DFT results

At the HSE06+D3(BJ) level, C14H30Cl2N4O8 in P1 (at 4 gigapascals) shows a calculated Eg of 6.23 eV.

According to PBEsol, WV3C2N2 in P-6m2 (on the lattice of CrV3C2N2) has a calculated Eg of 0.00 eV.

At the HSE06+D3 level, ScBr2I in C2/m ((001)-plane biaxial strain: -2.4%) shows a calculated Eg of 3.54 eV.

Experimentally, Li3N (hexagonal alpha-Li3N, P6/mmm) has a band gap of 2.18 eV (single crystal, optical measurement). According to M06-SX, Li3N in Pm-3m has a calculated Eg of 1.77 eV.

At the r2SCAN+D3(BJ) level, C18H14O2Se2 in P-1 shows a calculated Eg of 0.76 eV.

According to HISS, VPd3 in P63/mmc has a calculated Eg of 0.00 eV.

As measured, Co3Si (phase not stated) has a band gap of 0 eV (metallic, no gap). According to AM05, Co3Si in P6_3/mmc has a calculated Eg of 0.00 eV.

According to MS1, Ta4N5 in I4/m has a calculated Eg of 0.00 eV.

At the HSE06 level, Ti3NbMn4 in Fmmm shows a calculated Eg of 0.00 eV.

At the DD-RSH-CAM level, Al2Ti2O7 in C2/c (at 12 gigapascals) shows a calculated Eg of 6.04 eV.

According to r2SCAN, SiCoGe in Pnma (-1% [010] uniaxial strain) has a calculated Eg of 0.00 eV.

Measurements on unstrained AgGaO2 (R-3m) find an optical gap of 2.38 eV (optical onset). At the HSE06 level, alpha-AgGaO2 in R-3m (-0.8% [0001] uniaxial strain) shows a calculated Eg of 2.10 eV.

At the HSE06 level, TmZnAl in P6_3/mmc shows a calculated Eg of 0.00 eV.

According to rVV10, NbW3Se7Te in P3m1 (+1.5% uniaxial strain along [1-100]) has a calculated Eg of 0.00 eV.

At the HSE06 level, DyNi2Pb in Fm-3m shows a calculated Eg of 0.00 eV.

At the PBEsol+DMFT level, NiGaSe2 in P-4m2 (at 6 GPa) shows a calculated Eg of 0.00 eV.

According to PBEsol, La2Pt8P in Amm2 (+2.4% uniaxial strain along [100], other dimensions held) has a calculated Eg of 0.00 eV.

According to HSE06, BaIn6Si2 in P4/mmm (on the lattice of BaIn6Al2) has a calculated Eg of 0.00 eV.

At the HSE06 level, Ca2Cu2ZnO2S2 in I4/mmm ((100)-plane biaxial strain: -1.5%) shows a calculated Eg of 2.23 eV.

According to r2SCAN, Cs2N3I in P4/mbm (constrained to the Cs2N3Br lattice) has a calculated Eg of 4.47 eV.

Measurements on Ru (P63/mmc) find a band gap of 0 eV (hexagonal, a metal, no gap). At the WC level, hcp Ru in P6_3/mmc shows a calculated Eg of 0.00 eV.

At the HSE06+D3 level, GeI4 in I-42m shows a calculated Eg of 2.85 eV.

At the vdW-DF-cx level, GaSb2Se in R3m (+5.4% [0001]/[11-20] shear strain) shows a calculated Eg of 0.00 eV.

According to HSE06, Ni2CuSn in Fm-3m (-3% biaxial strain in the (111) plane, other dimensions held) has a calculated Eg of 0.00 eV.

In experiments on BeO (wurtzite, P63mc), the band gap is 10.6 eV. According to r2SCAN0, BeO in Fm-3m has a calculated Eg of 11.92 eV.

At the LDA level, C7H6Cl4N2O2 in Cc (at 8 gigapascals) shows a calculated Eg of 2.35 eV.

At the M05-2X level, CsPbSiO3F in P-6m2 (constrained to the CsPbCO3F lattice) shows a calculated Eg of 6.97 eV.

At the HSE06 level, Rb2CdGeSe4 in I-4 shows a calculated Eg of 2.52 eV.

According to r2SCAN+D3(BJ), NbSn2PtSe8 in P2/m (on the lattice of NbSn2PtS8) has a calculated Eg of 0.00 eV.

At the PBEsol level, MnPd5Si in P4/mmm shows a calculated Eg of 0.00 eV.

According to r2SCAN+SOC, Au5Al3 in Cmmm has a calculated Eg of 0.00 eV.

According to HISS+SOC, Cd3Pb2Se4Te in R3m has a calculated Eg of 0.56 eV.